Calculated properties

ordered In0.5Ga0.5Te, nanosheet, 180°-twisted bilayer, Te-on-Te stacking
functional: PBEsol+D3
adhesion energy between the two layers: 0.191 J m-2

ordered Sn0.75Si0.125Ge0.125 (space group P-4m2), superlattice, 1/1 stacking
functional: DFT-PBEsol
DOS within ~0.4 eV of EF: 0.101 states/eV per atom
GH: 25.73 GPa
Hill Young's modulus EH: 65.51 GPa
elastic stiffness coefficient c11: 85.41 GPa
elastic stiffness coefficient c12: 23.13 GPa
elastic stiffness coefficient c13: 35.64 GPa

TiCrNi2Sb2 (space group R3m)
functional: DFT-PBEsol
volumetric mass density: 7.600 g cm⁻³
mean NN distance: 2.508 angstrom
unit-cell edge length a: 4.152 angstrom
c lattice constant: 20.23 angstrom
average distance between Ni and its 8 nearest neighbours: 2.539 angstrom

TiS (space group Cmcm)
functional: PET-OMat-S (machine-learned potential)
volume per atom: 15 Å³/atom
measured: TiS (R-3m): volume 14.86 Å³/atom (diffraction)

Pt2Ni2GeSi3 (space group Pm)
functional: WC
DOS within ~0.4 eV of EF: 0.264 states/eV per atom

LaScAg2O4 (space group P2/m), superlattice, 1/1 stacking
functional: DFT-PBE
effective mass of electrons: 0.68 m0

C15 ZrV2 (space group Fd-3m)
functional: SCAN
DOS within ~0.4 eV of EF: 1.914 states/eV per atom

GaSe, nanosheet, double layer, 180° relative rotation, Se facing a hollow of the other layer
functional: HSE06@PBE
electron affinity χ: 3.7 eV

TaS2, nanosheet
functional: MACE-MPA-0 (machine-learned potential)
remark: doubtful: it includes the strain energy of another functional's geometry
ΔHf: -1.1 eV per atom

ordered Cd0.5Hg0.5Se (space group P3m1), superlattice, 2/2 stacking
functional: optB88-vdW
volume per atom: 29 Å³/atom

MoTe2, nanosheet, 2L, parallel orientation, Te eclipsing Te
functional: PBE+D3(BJ)
adhesion energy between the two layers: 0.347 J m-2

MnCoPt2Pd2Ni2 (space group Pmmm), superlattice, 1/1 stacking
functional: DFT-PBEsol
ΔHf: -0.1 eV per atom

SnGeSeTe (space group Pmc21)
functional: DFT-PBEsol
direction-averaged hole mass mh (harmonic mean): 0.257 m0

La6LuSc (space group Pmm2), superlattice, 2/2 stacking
functional: DFT-r2SCAN
volume per atom: 35 Å³/atom

HfWO4 (space group P21)
functional: DFT (LDA)
remark: doubtful: it includes the strain energy of another functional's geometry
ΔHf: -2.9 eV per atom

HfZrCN (space group P3m1), superlattice, 1/1 stacking
functional: MACE-MPA-0 (machine-learned potential)
ΔHf: -1.3 eV per atom

PbBrCl (space group Cmmm), 1 + 1 superlattice
functional: DFT-PBE
volume per atom: 37 Å³/atom

CoO2, nanosheet, 2L, parallel orientation, O eclipsing O
functional: PBE+D3(BJ)
vacuum work function: 7.7 eV

ordered KCl0.5Br0.5 (space group R-3m)
functional: MACE-MPA-0 (machine-learned potential)
volume per atom: 35 Å³/atom

ZrTiTa2Si3Ge (space group Pm), superlattice, 1/1 stacking
functional: DFT-PBE
volume per atom: 17 Å³/atom

BaCaAl4Pb2Si2 (space group P3m1), superlattice, 1/1 stacking
functional: MACE-MPA-0 (machine-learned potential)
elastic stiffness coefficient c44: 12.46 GPa

SnS2, nanosheet, 2L, θ = 180°, S atop Sn
functional: SevenNet-0+D3(BJ) (machine-learned potential)
adhesion energy between the two layers: 0.266 J m-2

BaSrZnMoO6 (space group F-43m), superlattice, 1/1 stacking
functional: DFT-PBEsol
effective mass of electrons: 1.48 m0

Na2TaNbO6 (space group R3)
functional: SevenNet-0 (machine-learned potential)
ΔHf: -2.6 eV per atom

MnCoAs4 (space group P2/m)
functional: DFT-PBEsol
ΔHf: -0.3 eV per atom

AlIn2GaN4 (space group Cm), superlattice, 1/1 stacking
functional: PET-OMat-S (machine-learned potential)
volume per atom: 13 Å³/atom

ordered AlP0.5As0.5 (space group R3m)
functional: DFT-r2SCAN
effective mass of electrons: 0.32 m0

SnCl4 (space group P2/c)
functional: PBE+D3(BJ)
ΔHf: -1.0 eV per atom

GaAlAs2 (space group P3m1)
functional: GLLB-SC
effective mass of electrons: 0.09 m0

PbSe, nanosheet, parallel bilayer, Pb-on-Se stacking
functional: GLLB-SC
calculated lowest direct bandgap: 1.133 eV

Ba4BiSb (space group I4mm), superlattice, 1/1 stacking
functional: PET-OMAD-S (machine-learned potential)
GH: 13.93 GPa
Hill Young's modulus EH: 34.77 GPa
highest Γ-point phonon frequency of the simulation cell: 98.93 cm^-1
Poisson's ratio (Voigt–Reuss–Hill average): 0.248
speed of sound (longitudinal, polycrystalline): 2.684 km s⁻¹
isotropic aggregate VS: 1.554 km s⁻¹

ordered InI0.5Br0.5 (space group C2/m), superlattice, 2/2 stacking
functional: DFT-r2SCAN
ΔHf: -0.8 eV per atom